| crystal | symmetry | system | method | remark | result | experiment |
|---|---|---|---|---|---|---|
| CdI2-type SiS₂ | - | - | B3LYP | doubtful: it includes the strain energy of another functional's geometry | total energy with respect to the C2/m structure -153.9 meV atom⁻¹ | - |
| V₆CrRu | P4/mmm | - | SevenNet-0 (machine-learned potential) | - | lowest q = 0 optical phonon frequency ν_opt (minus sign if imaginary) -31.73 cm⁻¹ | - |
| Ba₂HFBr₂ | P-4m2 | - | DFT (PBEsol) | - | calculated direct band gap 3.632 eV | - |
| C2H6Hg | P21/c | at 2 GPa | PET-OMat-S+D3(BJ) (machine-learned potential) | - | mean atomic volume 9.2 Å^3/atom | - |
| Cu₂CaGeTe₄ | I-4 | - | MACE-MPA-0+D3(BJ) (machine-learned potential) | - | mean atomic volume 30.0 Å^3/atom | - |
| NbVO₅ | P4/nmm | +1% uniaxial strain along [001] | r2SCAN meta-GGA | - | E(ε) − E(0) 0.219 meV atom⁻¹; σ_uniaxial (tensile > 0) 0.806 GPa | - |
| FeCo₂Ni | I-4m2 | +1.6% biaxial strain in the (001) plane | r2SCAN meta-GGA | - | net magnetic moment μ 1.76 μ_B/atom | - |
| rock-salt CdS | Fm-3m | +3.6% biaxial strain in the (111) plane | PET-MAD-S 1.6 (machine-learned potential) | - | E(ε) − E(0) 21.01 meV atom⁻¹; average in-plane stress (tensile positive) 4.453 GPa | - |
| LiBC | P6₃/mmc | - | DFT (PBEsol) | - | harmonic mean of the directional hole effective masses 0.601 mₑ | - |
| In₂Ga₃P₄Sb | R3m | -4.5% uniaxial strain along [11-20] | BEEF-vdW | - | E(ε) − E(0) 14.77 meV atom⁻¹; σ_uniaxial (tensile > 0) -4.373 GPa | - |
| SrO4 | C2/c | +3.6% shear strain between [100] and [010] | LAK | - | 589 nm reflectivity 88.69 %; refractive index at 589 nm 0.038; optical extinction coefficient at a wavelength of 589 nm 0.524; refractive index at 193 nm 1.582; optical extinction coefficient at a wavelength of 193 nm 0.274 | - |
| Ag₂NiGeSe₄ | I-4 | no spin | r2SCAN meta-GGA | doubtful: it includes the strain energy of another functional's geometry | E − E(FM start) 148.8 meV per Ni atom | - |
| YbBr2 | Pnnm | - | MACE-MPA-0 (machine-learned potential) | doubtful | mean atomic volume 33.6 Å^3/atom | volume 33.46 Å³/atom (diffraction) |
| Ir₃Co₄ | Immm | at 6 GPa | r2SCAN meta-GGA | - | DOS within ~0.2 eV of EF 1.200 states/eV per atom; spin polarization P close to the Fermi level -29.49 %; largest local spin magnetic moment μ_spin 1.990 μB | - |
| TaNi₇ | I4/mmm | - | mBEEF | doubtful: it includes the strain energy of another functional's geometry | E_f -0.13 eV atom⁻¹ | - |
| Pd₃V₂S₈ | P-3m1 | - | TASK | - | calculated band gap Eg 1.17 eV | - |